Formula & Space group & Functional & Remark & Highest-frequency Γ mode without LO–TO splitting [cm⁻¹] & observed \\
\hline
zirconium(IV) chloride & P2/c, no. 13 & r2SCAN+rVV10 & without LO-TO splitting & 405 & - \\
gallium orthophosphate & Imma, no. 74 & r2SCAN & without LO-TO splitting & 1207 & - \\
sodium aluminum tetrafluoride & Cmcm, no. 63 & r2SCAN+rVV10 & without LO-TO splitting & 694 & - \\
LiKSiF6 & P-31c, no. 163 & r2SCAN+rVV10 & without LO-TO splitting & 844 & - \\
half-Heusler lithium zinc antimonide & - & r2SCAN & without LO-TO splitting & 242 & - \\
Ba4Hf3TiO12 & Im-3m & r2SCAN & without LO-TO splitting & 803 & - \\
LaBa2CsO4 & Cmmm, no. 65 & r2SCAN & without LO-TO splitting & 442 & - \\
SrCdAsH & P3m1 & r2SCAN & without LO-TO splitting & 1143 & - \\
Pb2RaF6 & P-3m1, no. 164 & HSE06 & without LO-TO splitting & 313 & - \\
WLa2O6 & I-42m, no. 121 & r2SCAN & without LO-TO splitting & 986 & - \\
NbTiYO6 & P2_1/c, no. 14 & LDA & without LO-TO splitting & 862 & - \\
ZnCuP & F-43m, no. 216 & r2SCAN & without LO-TO splitting & 213 & - \\
sodium trichlorostannate & Pnma, no. 62 & r2SCAN+rVV10 & without LO-TO splitting & 267 & - \\
hafnium zirconate & P-1, no. 2 & r2SCAN & without LO-TO splitting & 759 & - \\
CdBi4Te7 & P-3m1, no. 164 & r2SCAN+rVV10 & without LO-TO splitting & 146 & - \\
Ca3B2N4 & R-3m & r2SCAN & without LO-TO splitting & 1774 & - \\
LuRb3F6 & C2/c, no. 15 & r2SCAN & without LO-TO splitting & 484 & - \\
Zn2CaP2 & P-3m1, no. 164 & HSE06+D3 & without LO-TO splitting & 319 & - \\
α-dipotassium ditelluride & - & r2SCAN+rVV10 & without LO-TO splitting & 175 & - \\
cobalt diphosphide & P2_1/c, no. 14 & PBEsol & without LO-TO splitting & 488 & - \\
Al2BP3O12 & C2, no. 5 & r2SCAN & without LO-TO splitting & 1228 & - \\
niobium dioxychloride & Pnma, no. 62 & PBE+D3 & without LO-TO splitting & 723 & - \\
BeN3Cl & Pnma, no. 62 & r2SCAN+rVV10 & without LO-TO splitting & 2371 & - \\
beta-tantalum oxide nitride & P2_1/c, no. 14 & r2SCAN & without LO-TO splitting & 845 & highest zone-centre phonon = 835 cm⁻¹ (powder, Raman at ambient conditions) \\
ZnLuF5 & Cm, no. 8 & r2SCAN & without LO-TO splitting & 553 & - \\
Al3Ga3Sr4O12Te & P-43n, no. 218 & r2SCAN & without LO-TO splitting & 926 & - \\
Sb2Se2S & P21/m & r2SCAN & without LO-TO splitting & 332 & - \\
lithium hexafluorophosphate & R-3, no. 148 & r2SCAN+rVV10 & without LO-TO splitting & 814 & - \\
TlIO3 & R3m & r2SCAN+rVV10 & without LO-TO splitting & 738 & - \\
AcYCs2S4 & R-3m, no. 166 & r2SCAN & without LO-TO splitting & 277 & - \\
tellurium(IV) oxide & Pmc2_1, no. 26 & r2SCAN+rVV10 & without LO-TO splitting & 790 & TeO2 (P41212): highest zone-centre phonon = 786 cm⁻¹ (at 85 K, by Raman scattering, on a single crystal) \\
Ge2TeSe & R3m, no. 160 & r2SCAN+rVV10 & without LO-TO splitting & 199 & - \\